With r2SCAN+rVV10, we obtain for Co$_{5}$Fe$_{2}$ [R$\bar{3}$m] a density of states within about 0.2 eV of the Fermi level of 0.743 states/eV per atom, a spin polarisation near the Fermi level of -65.45 % and a largest spin moment on one atom of 2.852 μB.
With PET-OMat-S (machine-learned potential), we obtain for AsGaP$_{2}$Sb$_{2}$ [Immm] (at 10 GPa) a volume of 19 Å³/atom.
With r2SCAN, we obtain for BaO$_{6}$PbSn$_{2}$ [Amm2] (-0.5% biaxial strain in the (001) plane) an energy relative to the unstrained cell of 0.701 meV/atom and a mean in-plane stress, positive in tension of -1.328 GPa.
With GLLB-SC, we obtain for AsBiTe$_{3}$ [P2$_{1}$/m] a calculated smallest direct gap of 1.315 eV.
With r2SCAN+D3(BJ), we obtain for C$_{22}$H$_{18}$O$_{2}$ [P$\bar{1}$] (at 1 GPa) (remark: without LO-TO splitting) a top optical phonon of 3242 cm-1.
With r2SCAN, we obtain for AuCu$_{3}$Sn$_{6}$ [R$\bar{3}$m] (-2% uniaxial strain along [0001]) a lattice constant a of 4.433 Å, a lattice constant c of 37.68 Å, a density of 8.545 g/cm³, a mean distance to the nearest neighbour of 2.707 Å, a shortest distance from Au to its first shell of neighbours of 2.614 Å and a longest distance from Au to its first shell of neighbours of 2.892 Å.
Calculations on Mg$_{4}$Mn$_{3}$S$_{6}$Se [R3m] (on the lattice of Mg4Hg3S6Se) with HSE06 (remark: doubtful: two programs disagree under PBEsol) yield a calculated band gap of 2.6 eV.
Calculations on HgCN$_{2}$ (mercury(II) cyanamide) [P2$_{1}$/c] (-0.5% biaxial strain in the (001) plane) with r2SCAN+rVV10 yield a calculated band gap of 2.1 eV.
Calculations on MoS$_{2}$Se$_{2}$W [R3m] with rev-vdW-DF2 yield a calculated band gap of 0.8 eV. As measured, MoS2Se2W (alloy, P63/mmc) has an optical gap of 1.74 eV (nanostructure, UV-Vis absorbance).
Calculations on InMnNb$_{2}$ [P4/mmm] (-0.5% biaxial strain in the (001) plane) with MACE-MPA-0 (machine-learned potential) yield a volume of 17 Å³/atom.
With rVV10, we obtain for C$_{14}$H$_{16}$Cl$_{2}$N$_{2}$O$_{6}$ [P$\bar{1}$] (remark: doubtful) a hole mass (harmonic mean over directions) of 4.335 m_e.
With LDA, we obtain for CdPb$_{2}$S$_{2}$Se [C2] (remark: doubtful: it includes the strain energy of another functional's geometry) an energy relative to the Imm2 order of 0.424 meV/atom.